AlCo<sub>2</sub>Nb in P4/mmm by GGA-PBEsol (remark: doubtful) -> ρ<sub>ph</sub>(300 K) in the ab plane 20.24 μΩ cm, phonon-limited resistivity along the c axis at 300 K 14.60 μΩ cm, electron-phonon coupling parameter 0.642, mean free path of electrons at 300 K 7.043 nm
TiW2 in I4/mmm by r²SCAN -> ρ<sub>ph</sub>(300 K) in the ab plane 12.07 μΩ cm, phonon-limited resistivity along the c axis at 300 K 27.78 μΩ cm, electron-phonon coupling parameter 0.695, mean free path of electrons at 300 K 5.914 nm
ZrTi<sub>2</sub>C<sub>3</sub> in P-3m1 by GGA-PBEsol -> ρ<sub>ph</sub>(300 K) in the ab plane 15.46 μΩ cm, phonon-limited resistivity along the c axis at 300 K 13.58 μΩ cm, electron-phonon coupling parameter 0.198, mean free path of electrons at 300 K 19.85 nm
rock-salt ScS in Fm-3m, +3% biaxial strain in the (111) plane, other dimensions held by GGA-PBEsol (remark: doubtful) -> ρ<sub>ph</sub>(300 K) in the ab plane 45.94 μΩ cm, phonon-limited resistivity along the c axis at 300 K 45.48 μΩ cm, electron-phonon coupling parameter 1.116, mean free path of electrons at 300 K 2.062 nm; vs observed: unstrained ScS (Fm-3m): resistivity = 20 μΩ cm (300 K); unstrained ScS (rocksalt, Fm-3m): electron–phonon coupling constant = 0.61 (ceramic, by McMillan's formula, specific heat with McMillan formula)
fcc Cu, (001) in-plane biaxial strain of +1.5% by GGA-PBEsol -> ρ<sub>ph</sub>(300 K) in the ab plane 1.703 μΩ cm, phonon-limited resistivity along the c axis at 300 K 1.722 μΩ cm, electron-phonon coupling parameter 0.121, mean free path of electrons at 300 K 39.58 nm; vs observed: unstrained Cu (Fm-3m): electron–phonon coupling constant = 0.13 (tunnelling); unstrained Cu (fcc, Fm-3m): resistivity = 1.67 μΩ cm (293 K), resistivity = 1.7 μΩ cm (bulk)
beta-La, biaxially strained by +2% in the (001) plane, cell otherwise fixed by GGA-PBEsol (remark: doubtful) -> ρ<sub>ph</sub>(300 K) in the ab plane 92.84 μΩ cm, phonon-limited resistivity along the c axis at 300 K 92.65 μΩ cm, electron-phonon coupling parameter 2.896, mean free path of electrons at 300 K 0.877 nm; vs observed: unstrained La (fcc, Fm-3m): resistivity = 65 μΩ cm (273.15 K, ideal resistivity, impurity part subtracted); unstrained La (α, P63/mmc): electron–phonon coupling constant = 0.76
VAs in P6<sub>3</sub>/mmc by GGA-PBEsol -> ρ<sub>ph</sub>(300 K) in the ab plane 50.67 μΩ cm, phonon-limited resistivity along the c axis at 300 K 30.51 μΩ cm, electron-phonon coupling parameter 0.344, mean free path of electrons at 300 K 4.926 nm; vs observed: VAs (Pnma): resistivity = 473 μΩ cm (powder, 300 K, four-lead)
Al<sub>3</sub>Pt<sub>2</sub> in P-3m1, P = 5 GPa by GGA-PBEsol -> ρ<sub>ph</sub>(300 K) in the ab plane 4.878 μΩ cm, phonon-limited resistivity along the c axis at 300 K 8.573 μΩ cm, electron-phonon coupling parameter 0.160, mean free path of electrons at 300 K 31.51 nm
ordered W<sub>0.6</sub>Mo<sub>0.4</sub> in R-3m by GGA-PBEsol -> ρ<sub>ph</sub>(300 K) in the ab plane 5.358 μΩ cm, phonon-limited resistivity along the c axis at 300 K 5.343 μΩ cm, electron-phonon coupling parameter 0.323, mean free path of electrons at 300 K 15.32 nm
RuRh in P3m1, lattice parameters set to RhCu values by GGA-PBEsol -> ρ<sub>ph</sub>(300 K) in the ab plane 5.974 μΩ cm, phonon-limited resistivity along the c axis at 300 K 9.949 μΩ cm, electron-phonon coupling parameter 0.387, mean free path of electrons at 300 K 8.068 nm
TaHfC2 in P-3m1, on the lattice of TaNbC2 by GGA-PBEsol -> ρ<sub>ph</sub>(300 K) in the ab plane 28.22 μΩ cm, phonon-limited resistivity along the c axis at 300 K 24.41 μΩ cm, electron-phonon coupling parameter 0.657, mean free path of electrons at 300 K 5.101 nm
epsilon-TiH<sub>2</sub> in I4/mmm, P = 2.5 GPa by GGA-PBEsol -> ρ<sub>ph</sub>(300 K) in the ab plane 22.32 μΩ cm, phonon-limited resistivity along the c axis at 300 K 20.46 μΩ cm, electron-phonon coupling parameter 0.239, mean free path of electrons at 300 K 8.010 nm; vs observed: TiH2 (Fm-3m) at ambient pressure: resistivity = 71 μΩ cm (polycrystal, 298 K, AC impedance at 10 Hz)
L12 In<sub>3</sub>Y, (001) in-plane biaxial strain of -1.5% by GGA-PBEsol -> ρ<sub>ph</sub>(300 K) in the ab plane 11.48 μΩ cm, phonon-limited resistivity along the c axis at 300 K 13.12 μΩ cm, electron-phonon coupling parameter 0.426, mean free path of electrons at 300 K 10.38 nm; vs observed: unstrained In3Y (Pm-3m): resistivity = 8 μΩ cm (single crystal, 295 K, four-wire resistance)
AlB2-type NbB<sub>2</sub>, P = 4 GPa by r²SCAN -> ρ<sub>ph</sub>(300 K) in the ab plane 9.136 μΩ cm, phonon-limited resistivity along the c axis at 300 K 9.004 μΩ cm, electron-phonon coupling parameter 0.766, mean free path of electrons at 300 K 7.214 nm; vs observed: NbB2 (C32, hexagonal, P6/mmm) at ambient pressure: resistivity = 12 μΩ cm; NbB2 (P6/mmm) at ambient pressure: electron–phonon coupling constant = 0.36 (polycrystal, by McMillan's formula, McMillan formula from calorimetric Tc and Debye temperature); NbB2 (hexagonal, P6/mmm) at ambient pressure: resistivity = 32 μΩ cm
Ta in Im-3m, +0.5% biaxial strain in the (001) plane by r²SCAN -> ρ<sub>ph</sub>(300 K) in the ab plane 14.73 μΩ cm, phonon-limited resistivity along the c axis at 300 K 14.40 μΩ cm, electron-phonon coupling parameter 1.030, mean free path of electrons at 300 K 3.312 nm; vs observed: unstrained Ta (Im-3m): electron–phonon coupling constant = 0.69 (empirical, from tunnelling, Tc and specific heat); unstrained Ta (bcc, Im-3m): resistivity = 12.4 μΩ cm (293 K)
δ-Ni<sub>2</sub>Al<sub>3</sub> in P-3m1 by GGA-PBEsol -> ρ<sub>ph</sub>(300 K) in the ab plane 4.659 μΩ cm, phonon-limited resistivity along the c axis at 300 K 6.562 μΩ cm, electron-phonon coupling parameter 0.136, mean free path of electrons at 300 K 28.56 nm
H-phase AlTi<sub>2</sub>C, biaxially strained by +2% in the (0001) plane, cell otherwise fixed by GGA-PBEsol -> ρ<sub>ph</sub>(300 K) in the ab plane 9.355 μΩ cm, phonon-limited resistivity along the c axis at 300 K 37.67 μΩ cm, electron-phonon coupling parameter 0.159, mean free path of electrons at 300 K 14.80 nm; vs observed: unstrained AlTi2C (211 MAX phase, P63/mmc): resistivity = 36 μΩ cm (300 K); unstrained AlTi2C (P63/mmc): resistivity = 40 μΩ cm (ceramic)
α-Ca, (001) in-plane biaxial strain of -1.5% by GGA-PBEsol -> ρ<sub>ph</sub>(300 K) in the ab plane 10.17 μΩ cm, phonon-limited resistivity along the c axis at 300 K 10.28 μΩ cm, mean free path of electrons at 300 K 15.50 nm; vs observed: unstrained Ca (Fm-3m): resistivity = 3.45 μΩ cm (298 K), resistivity = 3.5 μΩ cm (293 K)
anti-NiAs-type NbN, (0001) in-plane biaxial strain of -2.4% by GGA-PBEsol -> ρ<sub>ph</sub>(300 K) in the ab plane 15.97 μΩ cm, phonon-limited resistivity along the c axis at 300 K 13.09 μΩ cm, electron-phonon coupling parameter 0.165, mean free path of electrons at 300 K 17.38 nm; vs observed: unstrained NbN (Fm-3m): electron–phonon coupling constant = 0.906 (by McMillan's formula); unstrained NbN (cubic, Fm-3m): resistivity = 58 μΩ cm; unstrained NbN (fcc, Fm-3m): resistivity = 78 μΩ cm
alpha-Al, biaxially strained by +1.5% in the (001) plane, cell otherwise fixed by GGA-PBEsol -> ρ<sub>ph</sub>(300 K) in the ab plane 2.590 μΩ cm, phonon-limited resistivity along the c axis at 300 K 2.626 μΩ cm, electron-phonon coupling parameter 0.454, mean free path of electrons at 300 K 20.49 nm; vs observed: unstrained Al (Fm-3m): resistivity = 2.8 μΩ cm (293 K), electron–phonon coupling constant = 0.39 (empirical value); unstrained Al (fcc, Fm-3m): resistivity = 2.67 μΩ cm
NiHf<sub>2</sub> in I4/mcm by GGA-PBEsol -> ρ<sub>ph</sub>(300 K) in the ab plane 124.1 μΩ cm, phonon-limited resistivity along the c axis at 300 K 98.69 μΩ cm, electron-phonon coupling parameter 0.584, mean free path of electrons at 300 K 2.179 nm
Hf<sub>2</sub>Si in I4/mcm by GGA-PBEsol -> ρ<sub>ph</sub>(300 K) in the ab plane 34.05 μΩ cm, phonon-limited resistivity along the c axis at 300 K 13.56 μΩ cm, electron-phonon coupling parameter 0.248, mean free path of electrons at 300 K 9.328 nm
rock-salt ZrC in Fm-3m, (001) in-plane biaxial strain of +2.25% by GGA-PBEsol -> ρ<sub>ph</sub>(300 K) in the ab plane 20.09 μΩ cm, phonon-limited resistivity along the c axis at 300 K 17.51 μΩ cm, electron-phonon coupling parameter 0.197, mean free path of electrons at 300 K 18.47 nm; vs observed: unstrained ZrC (Fm-3m): resistivity = 42 μΩ cm (298 K); unstrained ZrC (cubic, Fm-3m): resistivity = 70 μΩ cm
Zr2Ni in I4/mcm, at 6 GPa by GGA-PBEsol -> ρ<sub>ph</sub>(300 K) in the ab plane 56.90 μΩ cm, phonon-limited resistivity along the c axis at 300 K 59.74 μΩ cm, mean free path of electrons at 300 K 2.557 nm